Simulation summary

With HSE, we obtain for CuGeP2 in I-42d (+1% biaxial strain in the (001) plane) (remark: without LO-TO splitting) a highest zone-center phonon frequency of 368 cm⁻¹.

Calculations on lithium iodide in P-3m1, trigonal with r²SCAN+D3(BJ) (remark: without LO-TO splitting) yield a highest zone-center phonon frequency of 297 cm⁻¹. In the lab, LiI (Fm-3m) shows a highest zone-centre phonon of 144 cm⁻¹ (film, far-infrared transmission).

Calculations on MgAuGaSe3 in Cm with PET-MAD-S 1.6 (machine-learned potential) (remark: without LO-TO splitting) yield a highest zone-center phonon frequency of 294 cm⁻¹.

Calculations on ditantalum pentoxide in Cmmm, orthorhombic (+2.4% biaxial strain parallel to (010)) with GGA-PBEsol (remark: without LO-TO splitting) yield a highest zone-center phonon frequency of 842 cm⁻¹.